B2 MnPt (Pm-3m)
functional: DFT-LDA
remark: not the ground state
total magnetic moment per atom: 2.15 Bohr magnetons per atom

iron cobalt zinc silicide (FeCoZnSi) (F$\bar{4}$3m), at p = 3 GPa
functional: GGA-PBE
total magnetic moment per atom: 0.90 Bohr magnetons per atom

copper indium tin oxide (CuInSn$_2$O$_6$) (Pmm2)
functional: GGA-PBEsol
total magnetic moment per atom: 0.02 Bohr magnetons per atom

antiperovskite Fe$_3$NiN, at p = 6 GPa
functional: GGA-PBE
total magnetic moment per atom: 1.28 Bohr magnetons per atom
measured: Fe3NiN (Pm-3m) at ambient pressure: saturation moment per atom = 1.44 μB

intermetallic FePtNi$_6$ (Fm$\bar{3}$m), uniaxial [111] strain of -4.5%
functional: GGA-PBEsol
total magnetic moment per atom: 0.86 Bohr magnetons per atom

chromium tantalum sulfide (CrTaS$_4$) (Cmmm), uniaxial [010] strain of +1.5%
functional: GGA-PBEsol
total magnetic moment per atom: 0.44 Bohr magnetons per atom

manganese selenide (MnSe) (Fm$\bar{3}$m), using the MnS cell parameters
functional: LDA (VWN)
total magnetic moment per atom: 1.98 Bohr magnetons per atom

intermetallic CoCuAl$_2$ (P4/mmm), at p = 2 GPa
functional: WC
total magnetic moment per atom: 0.10 Bohr magnetons per atom

iron chloride (FeCl$_2$) (R$\bar{3}$m)
functional: GGA-PBE
total magnetic moment per atom: 1.33 Bohr magnetons per atom
measured: saturation moment per atom = 1.467 μB (single crystal, in a saturating field, 4.2 K, saturation magnetisation above the metamagnetic transition)

L21 MnNi$_2$In
functional: GGA-PBE
total magnetic moment per atom: 1.06 Bohr magnetons per atom
measured: saturation moment per atom = 1.028 μB (5 K, SQUID magnetometry)

BaCoSO (Cmcm), -1% biaxial strain parallel to (100)
functional: WC
total magnetic moment per atom: 0.75 Bohr magnetons per atom

CsTiOSe (Pmm2)
functional: GGA-PBEsol
total magnetic moment per atom: 0.25 Bohr magnetons per atom